First-principles data

With B2GP-PLYP-D3(BJ)//ωB97X-D3(BJ), we obtain for the gas-phase dissociation SbMe2(NCO) → SbMe(NCO) + CH3 (remark: not checked against measurements) a dissociation energy at 0 K of 2.47 eV.
Calculations on an O atom (bonded to 1 Ga and 2 Zn; 3.27 Å from the defect) at interstitial H (charge -1; as H on metal; nearest metals Zn at 1.6 Å, In at 2.1 Å, Ga at 2.4 Å, Ga at 3.1 Å and Ga at 3.2 Å) in amorphous In-Ga-Zn oxide (In:Ga:Zn = 1:3:2) with r2SCAN (remark: such values missed their lab check; a learned potential made the glass; usually not the lowest form at this charge; includes a lasting rearrangement of the glass) yield a C_Q(¹⁷O) of 4.40 MHz and a quadrupole asymmetry parameter η of 0.47.
Calculations on interstitial H at the (211) twin boundary in θ-CuAl2 (area per solute atom of 0.74 nm²) with r2SCAN (remark: not checked against measurements) yield a segregation energy of the most favorable segregation site, with respect to an interstitial site in bulk CuAl$_2$ (negative for binding) of -0.12 eV.
Calculations on glide on (111) with slip vector 1/6[11-2] in titanium monoaluminide [P4/mmm] (ε$_{zz}$ = −3% (z ∥ plane normal), enthalpy at the corresponding fixed σ$_{zz}$) with r2SCAN yield a slip vector magnitude of 1.647 angstrom.
With r2SCAN+rVV10, we obtain for a free-standing (011) film of 8 cation layers cut from polar orthorhombic (Pca21) ZrO2 (polar axis c, at -3% biaxial strain, with 1 × (OH⁻ added on the positive face and H⁺ added on the negative face) per 36 Å² cell) (remark: not checked against measurements; it may have no barrier to the lower form; only metastable) a surface energy γ (mean of both faces, relative to the equally strained crystal and free H2O at 0 K) of 1.28 J/m^2, an energy relative to the bulk monoclinic (P21/c) phase without strain and free H2O at 0 K of 464.6 meV per cation and an E − E$_{min}$ (E$_{min}$: lowest energy found for this film) of 15 meV per cation.
With LAK with a full core hole on r2SCAN geometries, we obtain for an O atom (of a hydroxyl; neighbours Ga at 1.98 Å (which has 5 O), In at 2.21 Å (5 O), In at 2.54 Å (6 O); H at 0.975 Å; 0.98 Å from the defect) at interstitial H (charge +1; as a hydroxyl; nearest metals Ga at 2.5 Å, In at 2.7 Å, In at 2.8 Å, Ga at 3.1 Å and In at 3.1 Å) in am-InGaZnO$_4$ (broadening = 1 eV, energy calibrated to expt. ZnO peak) (remark: not checked against measurements; a learned potential made the glass) an O K-edge XAS peak cross-section (1st of 2 peaks) of 1.86 Mb and an O K-edge XAS peak cross-section (peak 2 of 2) of 0.40 Mb.
With r2SCAN+rVV10, we obtain for NiCp2 adsorbed on Si(100)-(2×1), with one Cl on each dimer atom (molecularly adsorbed at 0.85 per nm²) (remark: the gap nearly closes, so it's sensitive to the cell and method) a net Bader charge of the adsorbate of 0.20 e, a vacuum energy level shift on adsorption of -0.84 eV and an adsorbate spin magnetic moment from Hirshfeld partitioning (absolute value) of 1.76 μB.
Calculations on the reaction Al* + 3 F* + Ga(NMe2)3(g) → Al vacancy + AlF2(NMe2)(g) + GaF(NMe2)2(g) at a top Al atom (originally bonded to 4 F and 2 O) on amorphous AlOF (a-AlOF) (on a reconstructed surface, cell area 1.39 nm²) with RPBE//r2SCAN+rVV10 (remark: r2SCAN+rVV10 missed its lab check on which materials etch; one site of one small amorphous model) yield a ΔE$_{rxn}$ per atom removed (overall reaction) of 3.05 eV.
Calculations on In,Ta-codoped polar orthorhombic Hf$_{0.5}$Zr$_{0.5}$O$_2$ (Pca2₁) with 12.5% In and 12.5% Ta on the cation sites (zero stress, single Hf$_{12}$Zr$_{12}$In$_4$Ta$_4$O$_{64}$ SQS, lowest-energy unconstrained switching path found, 32 f.u. reversed) with r2SCAN+rVV10 (remark: not checked against measurements) yield a polarization reversal barrier of 48.4 meV per formula unit.
Calculations on the aqueous cleavage of the Si-C bond of SiF3-CH2SiH3 (a cluster model of SiC or SiCO) by OH⁻ (3 further explicit waters, etchant at 1 mol/L, associative path) with LC-ωPBE-D3(BJ)/SMD//B3LYP-D4 (remark: this method missed its lab check; the change with temperature is unreliable) yield a base-10 logarithm of the per-bond Eyring rate in s⁻¹ at 80 °C and an etchant concentration of 1 mol L⁻¹ of -8.0.
With HSE06-D3(BJ)//r2SCAN+rVV10, we obtain for the reaction O-H* + Hf(OtBu)4 → O-Hf(OtBu)3* + tBuOH (Hf(OtBu)4 = tetrakis(tert-butoxo)hafnium) at a full inhibitor layer of butylphosphonic acid (bound by BuPO3H2 + OH* → PC4H10O3* + H2O; 3.3 per nm²), less one molecule per cell, on non-crystalline HfO$_2$ with 6.7 surface OH groups per square nanometer (simulation cell cross-section 1.19 nm²) (remark: not checked against measurements; a surface atom is drawn up, over an unknown barrier; an unconfirmed saddle; crowded by its periodic images; one patch of a glass that a learned potential made) an E$_a$ from the adsorbed state of 0.98 eV.
With rev-vdW-DF2, we obtain for zirconium(I) bromide [R-3m] a mean atomic volume of 25.1 Å³ per atom. In experiments on it, the volume is 24.86 Å³/atom (diffraction).